First-principles data

AgCoNbNi3 in R3m, No. 160 was studied in PET-OMat-S (machine-learned potential), where its aggregate shear-wave velocity VS equals 3.021 km s⁻¹ and its ΘD (elastic) equals 429.6 K.
Within optB86b-vdW, La2Pd6Sn in P-3m1 is found to have a calculated electronic band gap of 0.00 eV.
Within DFT (PBEsol), a (10-10)-oriented surface of BaInPt2 in P6_3/mmc, No. 194 (4.0-Å-thick slab) is found to have an E_vac − EF of 2.59 eV.
Within HSE06 hybrid DFT, fergusonite LuO4Ta in C2/c, No. 15 is found to have a ΔHf of -3.38 eV/atom.
Within PET-OMat-S (machine-learned potential), a neutral native bromine interstitial in Br2Hg in P-3m1, No. 164 (bromine-rich, 27 atoms/cell) (remark: doubtful: it includes the strain energy of another functional's geometry) is found to have a defect formation energy of 1.54 eV.
Within MACE-MPA-0 (machine-learned potential), AlHfNbO6 in P42nm is found to have a Voigt–Reuss–Hill shear modulus of 100.9 GPa, a Young's modulus (Voigt–Reuss–Hill average) of 258.8 GPa, a C11 of 255.0 GPa, a C12 of 162.9 GPa, a C13 of 135.0 GPa and a C33 of 433.9 GPa.
Within DFT (PBEsol), AlB2SbAs2 in Cm is found to have an electronic density of states near the Fermi level (within about 0.4 eV) of 0.195 states/eV per atom, a Voigt–Reuss–Hill shear modulus of 52.74 GPa, a Young's modulus (Voigt–Reuss–Hill average) of 134.3 GPa, a polycrystalline Poisson's ratio ν (Hill average) of 0.274, an aggregate compressional wave velocity VP of 5.756 km s⁻¹ and an aggregate shear-wave velocity VS of 3.213 km s⁻¹.
Within r2SCAN meta-GGA, gold replacing silver in AgSe4Zr2 in I4_1/amd, No. 141 (1/4 substitution) is found to have an electronic density of states near the Fermi level (within about 0.4 eV) of 0.434 states/eV per atom.
A (100)-oriented surface of GaSb in I-4m2, No. 119 (13.6-Å-thick slab) was studied in r2SCAN+rVV10, where its electronic density of states near the Fermi level (within about 0.2 eV) equals 0.422 states/eV per atom.
Within HSE06 hybrid DFT, a (110) film of TiTa2Ru4Al (about 9 Å thick, with Ag for the outermost Al) is found to have an electronic density of states near the Fermi level (within about 0.2 eV) of 0.477 states/eV per atom.
A neutral copper monovacancy (site 2 of 3) in Cu5PdZn6 in Cmmm, No. 65 (36-atom simulation cell) was studied in r2SCAN meta-GGA, where its mean radial shift ⟨Δr⟩ of the defect's first neighbours (negative if inward) equals -0.028 angstrom and its maximum atomic displacement in the host lattice equals 0.075 angstrom.
NaLi2MoO3F3 in R3 was studied in DFT (PBEsol), where its volume per atom equals 11.2 Å^3/atom.
Within r2SCAN meta-GGA, Cu2Rh in P-3m1, No. 164 is found to have a volume per atom of 12.4 Å^3/atom.
Within HSE06 hybrid DFT, a neutral Cu-on-Rh antisite in RhCu7 in Fm-3m (32-atom cell, Rh-rich) (remark: doubtful: it includes the strain energy of another functional's geometry) is found to have a defect formation energy of -0.07 eV.
A (100)-oriented surface of AlAs2In2P in I-4m2, No. 119 (6.2-Å-thick slab) was studied in r2SCAN meta-GGA, where its γ_surf equals 0.76 J m-2.
Within PBEsol+SOC, a (10-10) thin film of BaO (approx. thickness 8 Å, Sr instead of the outermost Ba) is found to have an electron affinity χ of 1.58 eV.
Within MS-PBEl, BrHOSr in P6_3mc, No. 186 is found to have an electron effective mass of 0.38 mₑ.
A neutral tin antisite on the sulfur site (site 1 of 5) in Mo3S5Se3Sn in P3m1, No. 156 (36-atom simulation cell) was studied in rVV10 (remark: doubtful: the moment doesn't fit the electron count, so bands are partly filled on this k-mesh), where its total spin magnetic moment of the cell equals 1.006 Bohr magnetons and its maximum local spin moment equals 0.153 Bohr magnetons.
Within HISS+SOC, the (11-20) surface of GaAlP2 in R-3m (7.7 Å film) is found to have a valence band maximum below the vacuum level of 5.83 eV.
Ca3MgO4 in Cmmm, No. 65 was studied in DFT (PBEsol), where its Voigt–Reuss–Hill shear modulus equals 81.13 GPa, its Young's modulus (Voigt–Reuss–Hill average) equals 199.4 GPa, its polycrystalline Poisson's ratio ν (Hill average) equals 0.229, its aggregate compressional wave velocity VP equals 8.197 km s⁻¹, its aggregate shear-wave velocity VS equals 4.860 km s⁻¹ and its ΘD (elastic) equals 688.6 K.
Within r2SCAN meta-GGA, a (11-20)-oriented surface of Cd3SSe4Zn2 in R3m, No. 160 (4.1-Å-thick slab) is found to have an electron affinity χ of 3.59 eV.
A neutral selenium monovacancy (site 1 of 3) in Ag2MnSbSe4 in Pmn2_1, No. 31 (32-atom host supercell, chemical potentials taken from the elemental phases) was studied in r2SCAN meta-GGA, where its defect formation energy equals 0.63 eV.
Within vdW-DF2, a neutral zinc antisite on the gallium site in Ga2RhSc4Zn in R-3m, No. 166 (32-atom host supercell, chemical potentials taken from the elemental phases) (remark: doubtful: it includes the strain energy of another functional's geometry) is found to have a defect formation energy of 0.14 eV.
The (001) surface of SrMg2Ag in Cmcm (4.2 Å film) was studied in r2SCAN meta-GGA, where its electronic density of states near the Fermi level (within about 0.2 eV) equals 0.641 states/eV per atom.
Li substituting for In in chalcopyrite CuInS2 in I-42d (25% Li) was studied in r2SCAN meta-GGA, where its lattice constant a equals 5.455 angstrom, its c equals 11.06 angstrom, its mean distance between the dopant and its 4 nearest neighbours equals 2.410 angstrom and its volumetric strain based on volume per atom equals -3.020 %.
AgCaH6Rh in F-43m, No. 216 was studied in evGW0@r2SCAN, where its calculated width of the largest electronic gap close to EF equals 3.976 eV and its calculated ε(lowest unoccupied) − ε(highest occupied) equals 3.976 eV.
Within HSE06 hybrid DFT, Al7CdIn6Mg2Sr4 in P-42m, No. 111 (large pair separation) (remark: doubtful: it includes the strain energy of another functional's geometry) is found to have a pair interaction energy E_int (negative values indicate attraction) of 0.142 eV.
Within r2SCAN+rVV10, a neutral Li interstitial in CsAgPbF6 in P312 (27-atom cell, from the pure elements) is found to have a defect formation energy of -3.55 eV.
In the lab, Al2BaO4 (P63) shows an optical gap of 6.5 eV (roughly, at 10 K, by ultraviolet excitation spectroscopy, on a powder). Within HISS, bromine replacing oxygen (5-fold site) in paraelectric Al2BaO4 (4.17% Br-doped) is found to have a calculated width of the largest electronic gap close to EF of 3.667 eV, a calculated ε(lowest unoccupied) − ε(highest occupied) of 1.944 eV, a total spin magnetic moment of the cell of 1 Bohr magnetons and a maximum local spin moment of 0.029 Bohr magnetons.
The (100) surface of Sr2CaZn9 in C2/m (9.0 Å film) was studied in SevenNet-l3i5 (machine-learned potential), where its γ_surf equals 0.40 J m-2.
Within r2SCAN meta-GGA, a neutral H interstitial in Nb6WIr in Amm2 (32-atom cell) is found to have a maximum atomic displacement in the host lattice of 0.061 angstrom.
O5PbSr4 in I4, No. 79 was studied in HSE06 hybrid DFT, where its lattice constant a equals 8.141 angstrom and its c equals 5.219 angstrom.